{"formula": "CsK3Au2Bi2", "sg": "Pm", "xc": "LDA", "ΔE_f [eV/atom]": -0.43}
{"formula": "chalcopyrite ZnGeSb₂", "case": "-1.5% biaxial strain parallel to (001)", "xc": "HSE06", "calculated band gap [eV]": 0.55}
{"formula": "Ba₄Po₃S", "sg": "Pm3̄m, no. 221", "xc": "PBEsol+SOC", "volume [Å^3/atom]": 41.6}
{"formula": "Zr2NbIr2", "sg": "Immm", "xc": "PBEsol", "G_H [GPa]": 49.29, "Hill Young's modulus E_H [GPa]": 136.3, "ν_VRH": 0.383, "longitudinal wave velocity of the polycrystalline aggregate [km/s]": 4.710, "transverse elastic wave velocity in the polycrystal [km/s]": 2.054, "Θ_D (elastic) [K]": 259.9}
{"formula": "β-ZrSi", "xc": "WC", "volume [Å^3/atom]": 17.4, "observed": "volume 17.49 Å³/atom (diffraction)"}
{"formula": "RhLiS₂", "sg": "P3̄m1, no. 164", "case": "[0001]–[11̄00] shear strain: +3%", "xc": "PBEsol", "remark": "doubtful", "static dielectric constant ε_0": 19.2}
{"formula": "Pd₂Fe₂Cr", "sg": "I4/mmm, no. 139", "xc": "PBEsol+SOC", "remark": "doubtful: the result may owe much to the strain of another method's geometry", "magnetization M [μB/atom]": 0.62}
{"formula": "AgGeSb", "sg": "F4̄3m, no. 216", "xc": "LDA", "ΔE_f [eV/atom]": 0.16}